Computed values

monoclinic LiAl2Pt3Pd6 [C2/m]
functional: r2SCAN+SOC
density of states within about 0.4 eV of the Fermi level: 0.736 states/eV per atom
energy of mixing from LiPtPd2 and AlPtPd2 in the P4/mmm structure: -1.283 meV/atom

A15 Mo3Sn
functional: HSEsol
density of states within about 0.4 eV of the Fermi level: 0.460 states/eV per atom

8H-SiC [P63mc]
functional: TASK
calculated widest gap near the Fermi level: 2.433 eV
calculated gap between filled and empty levels: 2.433 eV
measured: band gap = 2.8 eV (8-layer polytype, optical)

monoclinic WTa6 [C2/m]
functional: TM
density of states within about 0.4 eV of the Fermi level: 1.160 states/eV per atom

orthorhombic Ga5Sb2AsSe3 [Pmm2]
functional: HSE06
shear modulus (Hill average): 23.73 GPa
Young's modulus (Hill average): 59.29 GPa
energy of mixing from Ga5As3Se3 and Ga5Sb3Se3 in the Pmm2 structure: 9.432 meV/atom
Poisson's ratio (Hill average): 0.249
longitudinal speed of sound in a polycrystal: 3.758 km/s
transverse speed of sound in a polycrystal: 2.172 km/s

inverse Heusler Fe2CoSi, Vac_Co[0] defect, supercell of 32 atoms
functional: r2SCAN
mean outward shift of the defect site's first shell of neighbours: -0.072 Å
largest shift of a host atom: 0.074 Å

hexagonal UCuGa (11-20) surface [P63/mmc], 9.1-Å-thick slab
functional: LDA
work function: 4.1 eV

MgPb3S2Se2 [R-3m], (10-10) surface, 3.6 Å film
functional: PET-OMat-S (machine-learned potential)
surface energy: 0.4 J/m²

Cs2IrCl4Br2 [I4/mmm], (100) surface, 3.7 Å film
functional: N12
work function: 5.7 eV

hexagonal Mg3Rh2NiIn3 (10-10) surface [P-62m], 19.6-Å-thick slab
functional: r2SCAN+rVV10
density of states within about 0.2 eV of the Fermi level: 0.429 states/eV per atom

orthorhombic Ga5N2P3 (100) surface [Imm2], 7.1-Å-thick slab
functional: r2SCAN+D3(BJ)
calculated band gap: 1.8 eV

trigonal Mn2Fe3Al4 [P-3m1]
functional: PBEsol
formation energy: -0.2 eV per atom